Computed values

crystal, symmetry, system, method, remark, result, measured
Hf2VTa6C6, Immm, -, PBEsol, -, cell volume per atom 13 Å3/atom, -
Co₂Hf₂In₅Zr₂, P2/m, "neutral V_{Zr} center, periodic cell with 33 atoms", r2SCAN, -, D(E) averaged from about 0.4 eV below to about 0.4 eV above EF 0.552 states/eV per atom, -
F₂HNa(001) surface, Pnnm, 5.2 Å thick film, r2SCAN, -, surface energy 0.4 J/m², -
AgPt₂Sc₄, R-3m, -, PBEsol, -, D(E) averaged from about 0.2 eV below to about 0.2 eV above EF 0.819 states/eV per atom, -
In₂Sn₂Sr₃(100) surface, Immm, 11.4 Å thick film, PET-MAD-S 1.6 (machine-learned potential), -, surface energy 0.7 J/m², -
Pt2Si, I4/mmm, -, PBEsol, -, cell volume per atom 15 Å3/atom, volume 15.49 Å³/atom (diffraction)
HfMgO₆Y₂(010) surface, P2₁/c, 5.7 Å thick film, r2SCAN, -, conduction band minimum below the vacuum level 2.1 eV, -
LaNiPdSb₂, P4/nmm, -, PBEsol, -, formation energy from the elements -0.8 eV/atom, -
BaCu2Al, R-3m, "(10-10) surface, 7.4 Å film", HSEsol, doubtful: it includes the strain energy of another functional's geometry, surface energy 1.1 J/m², -
GeNi₃Si₂Ti₃(10-10) surface, P-62m, 15.8 Å thick film, HSE06, doubtful: it includes the strain energy of another functional's geometry, surface energy 2.8 J/m², -
Ir₄Sn₃Sr₂Zn, P-4m2, -, BEEF-vdW, -, D(E) averaged from about 0.4 eV below to about 0.4 eV above EF 0.424 states/eV per atom, -
F₆NaSrV, P312, "neutral native vanadium interstitial, periodic cell with 27 atoms", r2SCAN, -, maximum host-atom displacement 0.362 angstrom, -